{"formula": "SnMn₂F₆", "sg": "P3̄1m, trigonal", "xc": "r²SCAN", "hole mass (harmonic mean over directions) [m_e]": 2.563, "largest spin moment on one atom [μB]": 4.608}
{"formula": "ZnAl2O4 spinel", "sg": "Fd-3m", "case": "+3.6% biaxial strain in the (111) plane, other dimensions held", "xc": "PET-MAD-S 1.6 (machine-learned potential)", "energy relative to the unstrained cell [meV/atom]": 34.10, "mean in-plane stress, positive in tension [GPa]": 14.99}
{"formula": "ZrGa2F8", "sg": "C2/m", "case": "on the lattice of TiGa2F8", "xc": "GGA-PBEsol", "theoretical smallest direct gap [eV]": 4.084}
{"formula": "TiV₂CrN₄", "sg": "R3m, rhombohedral", "case": "constrained to the TiNb₂CrN₄ lattice", "xc": "GGA-PBEsol", "remark": "doubtful", "density of states within about 0.2 eV of the Fermi level [states/eV per atom]": 0.633, "spin polarisation near the Fermi level [%]": -16.80, "largest spin moment on one atom [μB]": 2.178}
{"formula": "NbTaGe", "sg": "P4/nmm, tetragonal", "xc": "OFR2", "formation energy [eV per atom]": -0.32}
{"formula": "GeSb₂Te₄", "sg": "R3̄m, rhombohedral", "case": "+4.5% isotropic strain within the (0001) plane", "xc": "PET-OMat-S (machine-learned potential)", "volume [Å³ per atom]": 30.6}
{"formula": "Ta₂Nb₂C₅", "sg": "Cm, monoclinic", "xc": "GGA-PBEsol", "volume [Å³ per atom]": 11.8}
{"formula": "InAl₄P₄N", "sg": "Imm2, orthorhombic", "xc": "r²SCAN", "remark": "doubtful", "hole mass (harmonic mean over directions) [m_e]": 0.424}
{"formula": "Pd₂PtZn₂O₈", "sg": "C2/m, monoclinic", "xc": "WC", "volume [Å³ per atom]": 11.4}
{"formula": "NaAlTe2", "sg": "P-3m1", "xc": "r²SCAN", "formation energy [eV per atom]": -0.76}
{"formula": "Y₃Te₂Se₂", "sg": "C2/m, monoclinic", "xc": "LDA", "remark": "doubtful: it includes the strain energy of another functional's geometry", "formation energy [eV per atom]": -1.69}
{"formula": "LaScO3", "sg": "P2/c", "xc": "SevenNet-0 (machine-learned potential)", "volume [Å³ per atom]": 13.9, "expt.": "LaScO3 (Pnma): volume 13.31 Å³/atom (diffraction)"}
{"formula": "Mo₃Pd₂", "sg": "I4/mmm, tetragonal", "xc": "SCAN", "remark": "doubtful: it includes the strain energy of another functional's geometry", "formation energy [eV per atom]": 0.06}
{"formula": "Sr₂Pt₃LiSb₄", "sg": "P4̄m2, tetragonal", "xc": "HSEsol", "theoretical band gap [eV]": 0.00}
{"formula": "HfNbCoSi2", "sg": "C2/m", "case": "+1.5% biaxial strain in the (010) plane", "xc": "GGA-PBEsol", "density of states within about 0.2 eV of the Fermi level [states/eV per atom]": 0.610, "energy relative to the unstrained cell [meV/atom]": 5.937, "mean in-plane stress, positive in tension [GPa]": 4.231}
{"formula": "ScBiTe", "sg": "P4/nmm, tetragonal", "xc": "r²SCAN", "bulk modulus [GPa]": 62}
{"formula": "WFeCo₆", "sg": "I4/mmm, tetragonal", "case": "constrained to the WFeIr₆ lattice", "xc": "GGA-PBEsol", "mean distance to the nearest neighbour [Å]": 2.624, "mean distance from the Co site to its 12 nearest neighbours [Å]": 2.702}
{"formula": "Mg₃ZnAl₂P₂N₈", "sg": "P1, triclinic", "xc": "HSE", "electron effective mass [electron masses]": 0.38}
{"formula": "SiI4", "sg": "I-42m", "xc": "N12-SX", "theoretical smallest direct gap [eV]": 3.719}
{"formula": "Mn₂Pd₃Ni", "sg": "C2/m, monoclinic", "xc": "r²SCAN+SOC", "density of states within about 0.2 eV of the Fermi level [states/eV per atom]": 0.588, "largest spin moment on one atom [μB]": 4.093, "largest orbital moment on one atom, in size [μB]": 0.066}
{"formula": "ordered Cd₀.₄Zn₀.₆Se", "sg": "I4̄m2, tetragonal", "case": "+1.2% isotropic strain within the (001) plane", "xc": "GGA-PBEsol", "volume [Å³ per atom]": 24.7}
{"formula": "Ta₂TiSiC₄", "sg": "P3m1, trigonal", "xc": "LDA", "density of states within about 0.2 eV of the Fermi level [states/eV per atom]": 0.471}
{"formula": "Na₂OsCl₆", "sg": "R3̄, rhombohedral", "case": "-1.5% biaxial strain parallel to (0001), zero out-of-plane strain", "xc": "HSE", "largest spin moment on one atom [μB]": 1.618}
{"formula": "PtCo₃Al₄", "sg": "P4/mmm, tetragonal", "xc": "r²SCAN+rVV10", "formation energy [eV per atom]": -0.66}
{"formula": "TiAg", "sg": "Pm-3m", "case": "on the lattice of TiRu", "xc": "HSE", "density of states within about 0.2 eV of the Fermi level [states/eV per atom]": 0.476, "spin polarisation near the Fermi level [%]": 0.04, "elastic constant C11 [GPa]": 243.6, "elastic constant C12 [GPa]": 289.1, "elastic constant C44 [GPa]": 123.1, "largest spin moment on one atom [μB]": 0.838}
{"formula": "V2Ni2Au", "sg": "P4/mbm", "xc": "HISS", "density of states within about 0.2 eV of the Fermi level [states/eV per atom]": 0.585}
{"formula": "Nb₂PdS₄", "sg": "C2/m, monoclinic", "xc": "r²SCAN", "remark": "without LO-TO splitting", "highest zone-center phonon [cm⁻¹]": 393}
{"formula": "MgCd₂Zn₂O₅", "sg": "C222, orthorhombic", "xc": "MACE-MPA-0 (machine-learned potential)", "bulk modulus [GPa]": 107}
{"formula": "WNi7", "sg": "P-6m2", "xc": "SCAN", "remark": "doubtful: it includes the strain energy of another functional's geometry", "formation energy [eV per atom]": 0.07}
{"formula": "Co₂Ni₇", "sg": "P3̄1m, trigonal", "xc": "PET-OMat-S (machine-learned potential)", "lowest optical phonon at the zone centre (negative if imaginary) [cm⁻¹]": 123.2}
{"formula": "Sc₂ZrPd", "sg": "P4/mmm, tetragonal", "case": "-1% isotropic strain within the (001) plane", "xc": "r²SCAN", "mean Fermi velocity [10⁵ m/s]": 3.050, "energy relative to the unstrained cell [meV/atom]": 1.632, "mean in-plane stress, positive in tension [GPa]": -1.327}
{"formula": "Sc₂Ge₂O₇", "sg": "Fd3̄m, cubic", "xc": "HSE", "theoretical smallest direct gap [eV]": 5.714}